Computed values

Formula  Space group  System  Method  Remark  Result  lab value
TiNbO4  Cmmm  -  DFT (r2SCAN)  without LO-TO splitting  highest zone-center phonon frequency 655 cm⁻¹  -
cubic GaSb  -  +1% (001) biaxial strain  hybrid DFT (HSE06)  -  computed band gap 0.63 eV  unstrained GaSb (zinc blende, F-43m): band gap 0.72 eV (300 K, optical absorption)